DFT results

| compound | space group | system | theory | remark | formation enthalpy [eV/atom] | observed |
|---|---|---|---|---|---|---|
| WGeSi | Cm | - | r2SCAN | doubtful: it includes the strain energy of another functional's geometry | -0.07 | - |
| SrB$_{12}$Si | P4/mmm | - | SevenNet-l3i5 (machine-learned potential) | - | 0.00 | - |
| GaB$_{2}$N$_{3}$ | Imm2 | - | rSCAN | doubtful: it includes the strain energy of another functional's geometry | -0.92 | - |
| ordered ZnS$_{0.25}$Se$_{0.5}$Te$_{0.25}$ | Pmm2 | - | PET-OMAD-S+D3(BJ) (machine-learned potential) | - | -0.57 | - |
| PdPtSe$_{3}$S | P2$_{1}$ | - | rev-vdW-DF2 | - | -0.27 | - |
| Hf$_{2}$LaKO$_{6}$ | P4/mmm | - | SevenNet-l3i5 (machine-learned potential) | - | -3.30 | - |
| hexagonal FeGe | P6/mmm | FM state | TPSS | - | -0.15 | - |
| In$_{3}$PAs$_{2}$ | Imm2 | - | SevenNet-l3i5 (machine-learned potential) | - | -0.24 | - |
| SnO$_{2}$ | C2 | - | MACE-MPA-0 (machine-learned potential) | - | -1.45 | SnO2 (P42/mnm): formation enthalpy -138.1 kcal/mol (291 K) |
| CrCd$_{2}$Ge$_{2}$ | Imm2 | - | r2SCAN | doubtful: it includes the strain energy of another functional's geometry | 0.30 | - |
| Al2B2N3P | R3m | - | PBE+D3(BJ) | - | -0.62 | - |
| CoNi3Sn8 | P4/mmm | - | PBE | doubtful: it includes the strain energy of another functional's geometry | -0.12 | - |
| ordered Hf$_{0.25}$Ti$_{0.75}$O$_{2}$ | P2 | - | r2SCAN | doubtful: it includes the strain energy of another functional's geometry | -3.47 | - |
| ordered CdSe$_{0.25}$Te$_{0.75}$ | R3m | - | TPSS | doubtful: it includes the strain energy of another functional's geometry | -0.43 | - |
| ordered Sn$_{0.4}$Si$_{0.6}$C | R3m | - | PET-OMAD-S (machine-learned potential) | - | 0.30 | - |
| ordered In$_{0.5}$Ga$_{0.5}$N | P3m1 | - | PBEsol | - | -0.22 | - |
| NbPtSe4 | P2/m | - | LDA | doubtful: it includes the strain energy of another functional's geometry | -0.46 | - |
| VLiS$_{2}$ | C2/m | - | LDA | doubtful: it includes the strain energy of another functional's geometry | -1.36 | - |
| MgPbF4 | Pmn21 | - | LDA | doubtful: it includes the strain energy of another functional's geometry | -2.98 | - |
| ordered Ta$_{0.5}$Nb$_{0.5}$WSe$_{4}$ | Pmm2 | - | rev-vdW-DF2 | - | -0.69 | - |
| HgAgNaTe$_{2}$ | P$\bar{4}$m2 | - | PET-OMAD-S (machine-learned potential) | - | -0.26 | - |
| IrTaTe$_{4}$ | - | nanosheet | PBE | - | -0.36 | - |
| ordered Mg$_{0.25}$Zn$_{0.75}$O | P3m1 | - | PBE | - | -1.80 | - |
| In2Ga2PAs3 | R3m | - | PBE | - | -0.30 | - |
| Al$_{4}$NPAs$_{2}$ | R3m | - | PBEsol | - | -0.44 | - |
| Cu$_{6}$WTa | P4/mmm | - | PBEsol | - | 0.33 | - |
| TlPbI2Br | P21/m | - | MACE-MPA-0 (machine-learned potential) | - | -0.83 | - |
| CuY$_{2}$BaO$_{5}$ | Immm | - | r2SCAN | doubtful: it includes the strain energy of another functional's geometry | -2.99 | CuY2BaO5 (orthorhombic Pnma): formation enthalpy -2660 kJ/mol (298 K, dissolution calorimetry) |
| Ge$_{2}$CTe$_{6}$ | C222 | - | PBE | - | 0.49 | - |
| HgV$_{4}$O$_{10}$ | C2/m | - | PBE+U | - | -2.15 | - |
| Ag$_{3}$Ni | P4/mmm | - | PBEsol | - | 0.14 | - |
| Sn3Ge3As8 | R-3m | - | PBE | - | 0.19 | - |